According to PET-MAD-S 1.6 (machine-learned potential), Ga2AlN3 [P3m1, trigonal] has a mean lattice thermal conductivity at 300 K of 138.3 W/(m K), a lattice thermal conductivity across the c axis at 300 K of 153.8 W/(m K), a lattice thermal conductivity along the c axis at 300 K of 107.4 W/(m K) and a mean lattice thermal conductivity at 300 K with a single isotope of each element of 155.1 W/(m K). At the PET-MAD-S 1.6 (machine-learned potential) level, CdZnSe2 [Pmn21, orthorhombic] shows a mean lattice thermal conductivity at 300 K of 5.148 W/(m K) and a mean lattice thermal conductivity at 300 K with a single isotope of each element of 5.266 W/(m K). When Si0.75Ge0.25 (alloy, amorphous) is measured, the thermal conductivity is 0.76 W/(m K) (298 K, sputtered film, out-of-plane) and the thermal conductivity is 0.76 W/(m K) (film, differential 3-omega). At the PBEsol level, GeSi3 [P-4m2, tetragonal] (remark: doubtful) shows a mean lattice thermal conductivity at 300 K of 65.99 W/(m K), a lattice thermal conductivity across the c axis at 300 K of 71.57 W/(m K), a lattice thermal conductivity along the c axis at 300 K of 54.84 W/(m K) and a mean lattice thermal conductivity at 300 K with a single isotope of each element of 72.91 W/(m K). According to PBEsol, Tl2SbBi [I-42d, tetragonal] (remark: doubtful; metallic, and in good metals electrons carry most of the heat; the lattice part leaves out scattering by electrons, so may be too high) has a mean lattice thermal conductivity at 300 K of 0.437 W/(m K), a lattice thermal conductivity across the c axis at 300 K of 0.438 W/(m K), a lattice thermal conductivity along the c axis at 300 K of 0.436 W/(m K) and a mean lattice thermal conductivity at 300 K with a single isotope of each element of 0.437 W/(m K). Experimentally, GaN (P63mc) has a thermal conductivity of 210 W/(m K) (300 K). At the r²SCAN level, zinc-blende GaN [F-43m] (remark: doubtful) shows a mean lattice thermal conductivity at 300 K of 217.6 W/(m K). At the PET-MAD-S 1.6 (machine-learned potential) level, BaClBr [P4/nmm, tetragonal] shows a mean lattice thermal conductivity at 300 K of 1.864 W/(m K), a lattice thermal conductivity across the c axis at 300 K of 1.972 W/(m K), a lattice thermal conductivity along the c axis at 300 K of 1.646 W/(m K) and a mean lattice thermal conductivity at 300 K with a single isotope of each element of 1.871 W/(m K). At the PET-OMat-S (machine-learned potential) level, AlBN2 [Pmc21, orthorhombic] ((100) plane strained biaxially by -2.4%) shows a mean lattice thermal conductivity at 300 K of 44.48 W/(m K) and a mean lattice thermal conductivity at 300 K with a single isotope of each element of 45.10 W/(m K). At the PET-OMat-S (machine-learned potential) level, Al4P3As [I-42m, tetragonal] (uniaxial strain ε = -1.2% along [001]) shows a mean lattice thermal conductivity at 300 K of 40.79 W/(m K), a lattice thermal conductivity across the c axis at 300 K of 42.49 W/(m K), a lattice thermal conductivity along the c axis at 300 K of 37.39 W/(m K) and a mean lattice thermal conductivity at 300 K with a single isotope of each element of 40.79 W/(m K). At the PET-MAD-S 1.6 (machine-learned potential) level, MgCd2Se3 [P63mc, hexagonal] shows a mean lattice thermal conductivity at 300 K of 5.791 W/(m K), a lattice thermal conductivity across the c axis at 300 K of 6.214 W/(m K), a lattice thermal conductivity along the c axis at 300 K of 4.946 W/(m K) and a mean lattice thermal conductivity at 300 K with a single isotope of each element of 5.977 W/(m K). In experiments on unstrained LiCoO2 (R-3m), the thermal conductivity is 4 W/(m K) (polycrystal, 280 K, steady-state). According to PET-MAD-S 1.6+D3(BJ) (machine-learned potential), HT-LiCoO2 (uniaxial strain ε = +3.6% along [1-100]) has a mean lattice thermal conductivity at 300 K of 21.60 W/(m K), a lattice thermal conductivity across the c axis at 300 K of 28.94 W/(m K), a lattice thermal conductivity along the c axis at 300 K of 6.911 W/(m K) and a mean lattice thermal conductivity at 300 K with a single isotope of each element of 21.96 W/(m K). At the r²SCAN level, rock-salt MgSe [Fm-3m, cubic] (sheared by +1.8% between the [110] and [001] axes) shows a mean lattice thermal conductivity at 300 K of 11.03 W/(m K) and a mean lattice thermal conductivity at 300 K with a single isotope of each element of 11.39 W/(m K). According to r²SCAN, Sc2In2GaN5 [R-3m] (remark: doubtful) has a mean lattice thermal conductivity at 300 K of 5.859 W/(m K), a lattice thermal conductivity across the c axis at 300 K of 6.814 W/(m K), a lattice thermal conductivity along the c axis at 300 K of 3.949 W/(m K) and a mean lattice thermal conductivity at 300 K with a single isotope of each element of 5.874 W/(m K).